Benchmark for Rb3YF6 (I4/mmm)

Lattice constant a. Calculations give 7.006 Å with GGA-PBEsol. In the lab it is 6.55 Å (diffraction).

Volume. Calculations give 23.38 Å³/atom with r2SCAN0, 23.32 Å³/atom with GGA-PBEsol, 23.48 Å³/atom with r²SCAN, 23.72 Å³/atom with PBE+U, 25.33 Å³/atom with MACE-MPA-0 (machine-learned potential) and 23.18 Å³/atom with AFQMC on the volume (with the RPA's size correction). Measurements give 20.16 Å³/atom (diffraction).

Lattice constant c. Calculations give 9.503 Å with GGA-PBEsol. Measurements give 9.4 Å (diffraction).